Computed values

Compound & Space group & System & Functional & Remark & Result & experimental value \\
\hline
orthorhombic Re$_{2}$FeB$_{2}$ & Immm & spin polarization neglected & r2SCAN & - & calculated density 15.21 g/cm^3; cohesive energy per atom 6.60 eV atom⁻¹; D(E$_{F}$) 0.685 per eV per atom & - \\
monoclinic LiScZrO$_{4}$ & P2$_{1}$ & - & HSE06 & - & calculated electronic band gap 5.96 eV & - \\
MgAlSiN3 & P21 & - & HSE06 & - & calculated electronic band gap 5.56 eV & - \\
Na3Ni3PtO8 & C2/m & - & r2SCAN+U & the magnetic order is undecided & site magnetic moment (max.) 1.14 μB; saturation magnetic polarisation J$_{s}$ 0.07 T; FM stabilisation energy against the most favourable competing order -1 meV per magnetic atom & - \\
Ba2LaBiO6 & R-3 & - & r2SCAN & - & volume 17.1 Å3/atom & - \\
monoclinic CuMnF$_{4}$ & Cc & - & r2SCAN & - & volume 12.1 Å3/atom & - \\
tetragonal MgPdSi & P4/nmm & - & r2SCAN & - & calculated density 5.15 g/cm^3; signed distance to the hull of all other phases (positive above) 118 meV/atom; cohesive energy per atom 3.94 eV atom⁻¹; D(E$_{F}$) 0.43 per eV per atom & - \\
monoclinic La$_{2}$YCrO$_{6}$ & P2$_{1}$/c & - & r2SCAN+U & - & magnetic moment 0.00 Bohr magnetons per atom & - \\
BiF5 & P4bm & - & r2SCAN+D4 & - & E$_{f}$ -1.71 eV atom⁻¹ & - \\
monoclinic KTlAg$_{2}$S$_{2}$ & Pm & - & r2SCAN & - & ion-clamped dielectric constant (r²SCAN) 6.65 & - \\
tetragonal zinc metaphosphate (ZnP$_{2}$O$_{6}$) & I$\bar{4}$2m & - & PBE & - & magnetic moment 0.00 Bohr magnetons per atom & - \\
monoclinic LuSeF & P2$_{1}$/m & - & r2SCANh & - & magnetic moment 0.00 Bohr magnetons per atom & - \\
quadruple perovskite Fe₄Cu₃DyO₁₂ & - & - & r2SCAN+U & - & volume 10.0 Å3/atom & volume = 9.78 Å³/atom (300 K, diffraction) \\
tetragonal Cr$_{2}$SbO$_{6}$ & P4$_{2}$/mnm & - & r2SCAN+U & - & site magnetic moment (max.) 2.16 μB; saturation magnetic polarisation J$_{s}$ 0.63 T; magnitude of the spin polarisation of the Fermi-level density of states 100 %; FM stabilisation energy against the most favourable competing order 27 meV per magnetic atom & - \\
trigonal LiFe(TeO$_{3}$)$_{2}$ & P3 & - & r2SCAN+U & - & site magnetic moment (max.) 4.00 μB; saturation magnetic polarisation J$_{s}$ 0.00 T; FM stabilisation energy against the most favourable competing order -6 meV per magnetic atom & - \\
tetragonal ZrCoInGa$_{4}$ & P4/mmm & - & r2SCAN & - & shear modulus G 54 GPa; Young's modulus E 139 GPa & - \\